* Cu2ZnSnS4 [I-4]: vdW-DF-cx lattice parameter along the a axis 5.399 angstrom, unit-cell parameter c 10.799 angstrom [experiment: a = 5.455, c = 10.88 Å (single crystal, X-ray diffraction)]
* MnP-type NiSi [Pnma]: optB88-vdW lattice parameter along the a axis 5.184 angstrom, unit cell dimension b 3.379 angstrom, unit-cell parameter c 5.635 angstrom [experiment: a = 5.15, b = 3.35, c = 5.6 Å (powder, X-ray diffraction, on the paper's own axes)]
* rock-salt AgCl [Fm-3m]: revPBE+D3 lattice parameter along the a axis 5.505 angstrom [experiment: a = 5.55 Å (298 K)]
* BaCuSF [P4/nmm]: revTPSS lattice parameter along the a axis 4.074 angstrom, unit-cell parameter c 9.006 angstrom [experiment: a = 4.123, c = 9.033 Å]
* TaCl5 [C2/m]: BLYP (remark: it relaxed far from the starting structure) lattice parameter along the a axis 32.537 angstrom, unit cell dimension b 26.595 angstrom, unit-cell parameter c 10.879 angstrom, β 91.34 deg
* monoclinic TiBa2O4: PBEsol lattice parameter along the a axis 6.103 angstrom, unit cell dimension b 7.614 angstrom, unit-cell parameter c 11.736 angstrom, β 117.27 deg
* Pd2ZrGa [Fm-3m]: vdW-DF-cx lattice parameter along the a axis 6.383 angstrom [experiment: a = 6.375 Å (polycrystal, powder XRD)]
* defect chalcopyrite ZnGa2S4 [I-4]: r2SCAN-L lattice parameter along the a axis 5.313 angstrom, unit-cell parameter c 10.402 angstrom [experiment: a = 5.274, c = 10.44 Å (thiogallate)]
* hcp Gd [P63/mmc]: rev-vdW-DF2 lattice parameter along the a axis 3.578 angstrom, unit-cell parameter c 5.706 angstrom [experiment: a = 3.631, c = 5.777 Å (hcp, 293 K)]
* α-MnSO4: PBEsol lattice parameter along the a axis 5.282 angstrom, unit cell dimension b 8.076 angstrom, unit-cell parameter c 6.739 angstrom [experiment: a = 5.267, b = 8.046, c = 6.848 Å (diffraction, on the paper's own axes)]
* NiTiSb [F-43m]: BEEF-vdW lattice parameter along the a axis 5.975 angstrom [experiment: a = 5.872 Å (diffraction)]
* orthorhombic CaCl2 [Pnnm]: SCAN lattice parameter along the a axis 6.227 angstrom, unit cell dimension b 6.474 angstrom, unit-cell parameter c 4.139 angstrom [experiment: a = 6.261, b = 6.429, c = 4.167 Å (298 K, X-ray powder diffraction, on the paper's own axes)]
* LiCsSO4 [Pnma]: HSE06 lattice parameter along the a axis 8.849 angstrom, unit cell dimension b 5.473 angstrom, unit-cell parameter c 9.592 angstrom [experiment: a = 8.809, b = 5.449, c = 9.444 Å (diffraction, on the paper's own axes)]
* marcasite-type FeSe2 [Pnnm]: PBEsol lattice parameter along the a axis 4.722 angstrom, unit cell dimension b 5.689 angstrom, unit-cell parameter c 3.546 angstrom [experiment: a = 4.789, b = 5.777, c = 3.579 Å (148 K, diffraction, on the paper's own axes)]
* Hg3Bi2S2Cl8 [C2/m]: revTPSS lattice parameter along the a axis 13.093 angstrom, unit cell dimension b 7.522 angstrom, unit-cell parameter c 9.440 angstrom, β 117.52 deg [experiment: a = 12.938, b = 7.383, c = 9.261 Å (on the paper's own axes)]
* Cr5Ge3 [I4/mcm]: r2SCAN lattice parameter along the a axis 9.738 angstrom, unit-cell parameter c 4.972 angstrom [experiment: a = 9.41, c = 4.783 Å (D8_m (W5Si3 type))]
* BiCdO2Cl [P21/m]: r2SCAN lattice parameter along the a axis 6.120 angstrom, unit cell dimension b 4.159 angstrom, unit-cell parameter c 7.609 angstrom, β 100.68 deg [experiment: a = 7.588, b = 4.14, c = 6.059 Å (293 K, powder X-ray diffraction, on the paper's own axes)]
* CsCl-type PtSc: B3LYP lattice parameter along the a axis 3.324 angstrom [experiment: a = 3.268 Å (CsCl type)]
* rock-salt LuN: optB88-vdW lattice parameter along the a axis 4.752 angstrom [experiment: a = 4.76 Å]
* ZrI3 [Pmmn]: vdW-DF2 lattice parameter along the a axis 6.882 angstrom, unit cell dimension b 13.136 angstrom, unit-cell parameter c 7.595 angstrom [experiment: a = 6.679, b = 12.594, c = 7.292 Å (293 K, diffraction, on the paper's own axes)]
* ZnLi2Ge [F-43m]: vdW-DF2 lattice parameter along the a axis 6.363 angstrom [experiment: a = 6.114 Å (cubic, single crystal, 173 K, single-crystal X-ray diffraction)]
* Cs2Ag2TiS4 [P42/mcm]: r2SCAN+D3 lattice parameter along the a axis 6.005 angstrom, unit-cell parameter c 13.631 angstrom [experiment: a = 6.024, c = 13.566 Å (153 K, diffraction)]
* B27-TiB: r2SCAN+D3 lattice parameter along the a axis 6.069 angstrom, unit cell dimension b 3.033 angstrom, unit-cell parameter c 4.531 angstrom [experiment: a = 6.12, b = 3.06, c = 4.56 Å (diffraction, on the paper's own axes)]
* Cr5B3 [I4/mcm]: r2SCAN lattice parameter along the a axis 5.408 angstrom, unit-cell parameter c 9.860 angstrom [experiment: a = 5.46 Å (Cr5B3 type)]
* KAsSe2 [Cc]: LDA lattice parameter along the a axis 7.524 angstrom, unit cell dimension b 10.107 angstrom, unit-cell parameter c 12.390 angstrom, β 108.75 deg
* LiInS2 [Pna21]: HSE06 lattice parameter along the a axis 6.933 angstrom, unit cell dimension b 8.094 angstrom, unit-cell parameter c 6.524 angstrom [experiment: a = 6.874, b = 8.033, c = 6.462 Å (orthorhombic wurtzite-type (beta-NaFeO2 type), Pna21 setting, X-ray diffraction, on the paper's own axes)]
* MoNa3O4Cl [P4/nmm]: PBE lattice parameter along the a axis 7.591 angstrom, unit-cell parameter c 5.401 angstrom [experiment: a = 7.494, c = 5.341 Å (296 K, diffraction)]
* L12 Pt3Sc [Pm-3m]: PBEsol lattice parameter along the a axis 3.952 angstrom [experiment: a = 3.958 Å (ordered Cu3Au type)]
* CaRbF3 [Pm-3m]: r2SCAN lattice parameter along the a axis 4.447 angstrom [experiment: a = 4.45 Å (cubic perovskite)]
* trigonal Mg3Sb2: rev-vdW-DF2 lattice parameter along the a axis 4.570 angstrom, unit-cell parameter c 7.255 angstrom [experiment: a = 4.573, c = 7.229 Å (trigonal A-type La2O3 structure, 298 K)]
* Sn2Ta2O7 [Fd-3m]: r2SCAN0 lattice parameter along the a axis 10.581 angstrom [experiment: a = 10.47 Å (diffraction)]
* Ba2GaSe4 [P21/c]: r2SCAN+rVV10 lattice parameter along the a axis 13.229 angstrom, unit cell dimension b 6.438 angstrom, unit-cell parameter c 20.620 angstrom, β 104.36 deg [experiment: a = 13.239, b = 6.431, c = 20.643 Å (single crystal, single-crystal X-ray diffraction, on the paper's own axes)]